First-principles data

Q: What does DFT-LDA give for hafnium(IV) sulfide (Fd3̄m, no. 227)?
A: The atomic volume is 21.0 Å3/atom.

Q: What does WC give for Mg₄Te₃O (P4̄3m, no. 215) (remark: doubtful: the gap is so narrow that the bands may be crossed or inverted)?
A: The calculated minimum direct energy gap is 0.417 eV.

Task: estimate the r2SCAN meta-GGA result for Tl₂SrP₂ (P6₃/mmc, no. 194).
Answer: incompressibility 47 GPa

Q: What does DFT-LDA give for CrB-type scandium monosilicide (Cmcm, no. 63)?
A: The atomic volume is 17.2 Å3/atom.

Task: estimate the DFT-LDA result for OsNaCsO₄ (I4̄, no. 82) (remark: doubtful: it includes the strain energy of another functional's geometry).
Answer: ΔH_f -1.50 eV/atom

Task: estimate the HSE06 hybrid DFT result for MgZn4Se2Te3 (R3m) (+2% uniaxial strain along [1-100], other dimensions held).
Answer: calculated minimum direct energy gap 1.467 eV, E_strained − E_unstrained 2.747 meV per atom and uniaxial normal stress (compression negative) 1.577 GPa

Q: What does r²SCAN+D3(BJ)-ATM give for moganite (silicon(IV) oxide) (C2/c, no. 15) (remark: doubtful: it includes the strain energy of another functional's geometry)?
A: The ΔH_f is -3.04 eV/atom.
In experiments on SiO2 (quartz, P3121), the formation enthalpy is -209.9 kcal/mol (298 K).

Q: What does rVV10 give for Mn₃LiS₄F₂ (P3̄m1, no. 164) (uniaxially strained by -1% along [112̄0])?
A: The total magnetic moment per atom is 1.19 Bohr magnetons per atom.

Task: estimate the HSE06 hybrid DFT result for Zn₂ZrAl (P4/mmm, no. 123).
Answer: ΔH_f -0.16 eV/atom

Task: estimate the MACE-MPA-0 (machine-learned potential) result for AlPd₂Nb (P4/mmm, no. 123).
Answer: Voigt–Reuss–Hill shear modulus 72.97 GPa, Young's modulus (Voigt–Reuss–Hill average) 191.4 GPa, elastic stiffness c11 241.3 GPa, elastic stiffness c12 129.8 GPa, elastic stiffness c13 133.6 GPa and elastic stiffness c33 244.4 GPa

Q: What does r2SCAN meta-GGA give for Li2MgCdBiSb (Pmm2)?
A: The electron effective mass m* is 0.07 m_e.

Task: estimate the PET-OMAD-S (machine-learned potential) result for Ba₂OTe (P4/nmm, no. 129) (+4.5% [001]/[100] shear strain).
Answer: E_strained − E_unstrained 2.156 meV per atom and tangential stress 0.477 GPa

Task: estimate the PET-MAD-S 1.6 (machine-learned potential) result for La₃Ba (P4/mmm, no. 123).
Answer: elastic stiffness c44 9.92 GPa, Poisson's ratio from the Hill-averaged bulk and shear moduli 0.355, polycrystalline longitudinal sound velocity 2.192 km/s, S-wave velocity of the polycrystalline material 1.040 km/s and Θ_D (elastic) 101.1 K

Q: What does GW (G0W0@r²SCAN) give for orthorhombic LaScO3 (Pnma) (-1.2% uniaxial strain along [010])?
A: The calculated electronic band gap is 6.56 eV.
In the lab, unstrained LaScO3 (Pnma) shows a band gap of 6.0 eV (onset of optical conductivity).

Q: What does PBE0 give for Hg₄Be₂TeSe₅ (Cm, no. 8)?
A: The calculated electronic band gap is 1.71 eV.

Task: estimate the GGA-PBEsol result for Sn₂Ni (Fm3̄m, no. 225).
Answer: ρ(300 K) 8.4 μΩ cm